Calculated properties

crystal  space group  case  functional  remark  result  lab value
Ge3PO4F3  P1, #1  -  r²SCAN  doubtful: it includes the strain energy of another functional's geometry  formation energy per atom -1.97 eV atom⁻¹  -
PdRuCr6  Pm-3, #200  -  MACE-MPA-0 (machine-learned potential)  without LO-TO splitting  ω_max(Γ) 200 cm^-1  -
PbZrSr2O6  Pmna, #53  -  LDA  doubtful: it includes the strain energy of another functional's geometry  formation energy per atom -2.84 eV atom⁻¹  -
PbSiAs2  I-42d, #122  -  MS1  -  formation energy per atom 0.08 eV atom⁻¹  -
AlPt12Mo3  P4/mmm, #123  -  r²SCAN  doubtful  cell volume per atom 15.3 A^3/atom  -
ZnCu2CrN  P4/mmm, #123  -1.5% (001) biaxial strain  HSE06  -  magnetic moment per atom 0.63 μB per atom  -
ZrHf2SiC4  P3m1, #156  P3m1 ordered phase, 40% dissimilar pairs  rSCAN  doubtful: it includes the strain energy of another functional's geometry  energy per atom referenced to the P3m1-ordered phase with 20% unlike pairs 1.625 meV/atom  -
corundum-type Ta2Mg4O9  -  -  MS2  -  calculated VBM–CBM gap 4.50 eV  -
Zn4Pd  Immm, #71  -  PET-OMAD-S (machine-learned potential)  without LO-TO splitting  ω_max(Γ) 198 cm^-1  -
In4NP3  P3m1  -  PET-OMat-S (machine-learned potential)  -  G_VRH 30.77 GPa; Hill-averaged Young's modulus 79.79 GPa; elastic tensor component C11 106.0 GPa; elastic tensor component C12 47.03 GPa; elastic tensor component C13 37.47 GPa; elastic tensor component C33 133.2 GPa  -
Na2CrO4  R-3  -  PET-OMat-S (machine-learned potential)  -  cell volume per atom 16.4 A^3/atom  Na2CrO4 (Cmcm): volume = 13.84 Å³/atom (diffraction)
V2BiInO8  I-4, #82  -  CHGNet 0.3.0+D3(BJ) (machine-learned potential)  -  cell volume per atom 12.1 A^3/atom  -
Na4Y2ScInSe8  C2/m  -  HSE06  -  calculated minimum direct band gap 1.354 eV  -
Cu2YAs2  P-3m1, #164  -  PBEsol  -  formation energy per atom -0.63 eV atom⁻¹  -
ZnTi2Zr2  Cmmm, #65  lattice fixed to that of Zr2Ti2Ag  PET-OMat-S (machine-learned potential)  -  G_VRH 23.11 GPa; Hill-averaged Young's modulus 63.11 GPa; Voigt-Reuss-Hill Poisson ratio ν_VRH 0.365; polycrystalline longitudinal elastic wave velocity vl 4.342 km s⁻¹; S-wave velocity of the polycrystalline material 1.999 km s⁻¹; Debye temperature from elastic constants 248.2 K  -
NiPdF6  R-3, #148  ++−− spin pattern  HSE06  -  magnetic moment per atom 0.00 μB per atom  NiPdF6 (LiSbF6 type, R-3): saturation moment per atom = 0.177 μB (4.2 K, magnetization vs 1/H)
CoMn3Hf2  R-3m, #166  -  PET-OMat-S (machine-learned potential)  -  formation energy per atom -0.32 eV atom⁻¹  -
P2Te2S  R-3m, #166  -  optB88-vdW  -  hole eff. mass (directional harmonic avg.) 0.255 m_e  -
ilmenite SnCdO3  R-3, #148  +1.2% [1-100] uniaxial strain  PBEsol  -  calculated minimum direct band gap 1.145 eV  unstrained SnCdO3 (ilmenite, R-3): band gap = 3.07 eV
AgNaIn2S4  I-42m  -  r²SCAN  -  formation energy per atom -0.81 eV atom⁻¹  -
Pt4CoNi3  C2/m, #12  -  optPBE-vdW  doubtful: it includes the strain energy of another functional's geometry  formation energy per atom -0.07 eV atom⁻¹  -
Ge9Sn  I-4, #82  -  HSE06  -  cell volume per atom 24.0 A^3/atom  -
GaPdU  P-62m, #189  -  BEEF-vdW  doubtful: it includes the strain energy of another functional's geometry  formation energy per atom -0.38 eV atom⁻¹  -
CuPdRhZr  Pmmm, #47  -  PBEsol  -  bulk modulus 193 GPa  -